{"formula": "selenium dioxide", "sg": "P4_2/mbc, #135", "xc": "DFT (r2SCAN)", "volume [Å³ per atom]": 15.2, "expt.": "volume 14.75 Å³/atom (286 K, diffraction)"}
{"formula": "chromium diboride", "sg": "P6_3/mmc, #194", "xc": "DFT (r2SCAN)", "bulk modulus [GPa]": 287, "expt.": "CrB2 (P6/mmm): bulk modulus 240.2 GPa (single crystal, 300 K, rectangular parallelepiped resonance)"}
{"formula": "CdBe2O3", "sg": "Imm2, #44", "xc": "DFT (r2SCAN)", "volume [Å³ per atom]": 9.1}
{"formula": "CoIn2Te4", "sg": "Cm", "xc": "DFT (r2SCAN)", "shear modulus [GPa]": 15, "Young's modulus [GPa]": 39}
{"formula": "MnFeSi5", "sg": "P2/m, #10", "xc": "DFT (r2SCAN)", "volume [Å³ per atom]": 13.1}
{"formula": "BaV2O2F8", "sg": "P6", "case": "no spin", "xc": "hybrid DFT (HSE06)", "calculated band gap [eV]": 5.67}
{"formula": "Ru2OBr2Cl4(100) surface", "sg": "C2/m, #12", "xc": "r2SCAN+rVV10", "surface energy [J/m²]": 0.15}
{"formula": "FeSn2Ge", "sg": "P42/mnm", "xc": "DFT (r2SCAN)", "net magnetic moment [μB per atom]": 0.64}
{"formula": "Y2NiSiO6", "sg": "P-1, #2", "xc": "r2SCAN+U", "remark": "the magnetic order is undecided", "net magnetic moment [μB per atom]": 0.20}
{"formula": "Sc16RuGa6Al9", "sg": "Fm-3m", "xc": "DFT (r2SCAN)", "density [g/cm³]": 4.10, "energy above competing phases [meV/atom]": 57, "cohesive energy [eV/atom]": 4.30, "states at Fermi level [per eV per atom]": 0.40}
{"formula": "palladium dioxide", "sg": "P-3m1, #164", "xc": "r2SCAN+rVV10", "formation energy [eV per atom]": -0.47}
{"formula": "TiTa2AgZnSn2Ge", "sg": "Pbcm, #57", "xc": "DFT (r2SCAN)", "density [g/cm³]": 9.92, "energy above competing phases [meV/atom]": 68, "cohesive energy [eV/atom]": 4.61, "states at Fermi level [per eV per atom]": 0.43}